Cu3Au-type TiIr3 by r2SCAN+rVV10 -> density of states within about 0.2 eV of the Fermi level 0.646 states/eV per atom, mean Fermi velocity 4.893 10⁵ m/s
CoRh2Pt in I-4m2 by PBEsol+SOC -> density of states within about 0.2 eV of the Fermi level 1.439 states/eV per atom, largest spin moment on one atom 1.811 μB, largest orbital moment on one atom, in size 0.100 μB
Sr3AsFBr2 in P4/mmm by DFT-LDA -> calculated smallest direct gap 1.371 eV
ordered Cu5Sn0.5Ge0.5 in C2/m, under 6 GPa pressure by DFT-LDA -> volume 11.7 Å³ per atom
LiMgCuSn in F-43m, cell parameters taken from LiMgPtSn by HSE06 hybrid DFT -> density of states within about 0.2 eV of the Fermi level 0.143 states/eV per atom
CdBeSeTe in Pmm2 by AFQMC -> cohesive energy 3.007 eV/atom
TaMoIr2 in Pmmm by PBEsol+DMFT -> largest lasting moment of a d shell in the paramagnet 0.103 μB, largest instantaneous moment of a d shell 1.755 μB, mass enhancement of the quasiparticles 1.049
ordered GaP0.25As0.75 in I-42m by WC -> calculated band gap 0.70 eV; vs expt.: GaP0.25As0.75 (alloy, F-43m): band gap = 1.72 eV (film, photoluminescence)
fluorite-type CoSi2 by RPA@r2SCAN -> formation energy -0.30 eV per atom; vs expt.: formation enthalpy = -103 kJ/mol
AuNi2In in I-4m2 by BEEF-vdW -> density of states within about 0.2 eV of the Fermi level 0.632 states/eV per atom, mean Fermi velocity 4.551 10⁵ m/s, Drude plasma energy (mean over directions) 5.108 eV, Drude plasma energy (in the basal plane) 4.614 eV, Drude plasma energy (along c) 5.976 eV, resistivity times mean free path, ρλ (mean over directions) 10.27 10⁻¹⁶ Ω m²
RbKAu2Se2 in P-3m1, cell parameters taken from RbKAg2Se2 by SCAN -> calculated band gap 0.00 eV
CsHgInI6 in P312 by GGA-PBEsol -> bulk modulus 11 GPa
GaAl3BAs5 in R3m by GFN1-xTB (tight binding) (remark: without LO-TO splitting) -> highest zone-center phonon 597 cm⁻¹
Na5AuO2Te in P4/mmm by GGA-PBEsol -> lowest optical phonon at the zone centre (negative if imaginary) 72.17 cm⁻¹, mean electronic relative permittivity 3.888, mean lattice thermal conductivity at 300 K 2.362 W/(m K), lattice thermal conductivity across the c axis at 300 K 2.349 W/(m K), lattice thermal conductivity along the c axis at 300 K 2.386 W/(m K), mean lattice thermal conductivity at 300 K with a single isotope of each element 2.368 W/(m K)
ordered Zn0.25Hg0.75Te in R3m, cell parameters taken from ZnCd3Te4 by r2SCAN meta-GGA -> lowest optical phonon at the zone centre (negative if imaginary) 17.37 cm⁻¹
LuGa3SiGe3O14 in C2/m by SevenNet-0 (machine-learned potential) -> shear modulus (Hill average) 59.98 GPa, Young's modulus (Hill average) 162.9 GPa, highest zone-centre vibration of the computed cell 880.9 cm⁻¹, Poisson's ratio (Hill average) 0.358, longitudinal speed of sound in a polycrystal 6.512 km/s, transverse speed of sound in a polycrystal 3.059 km/s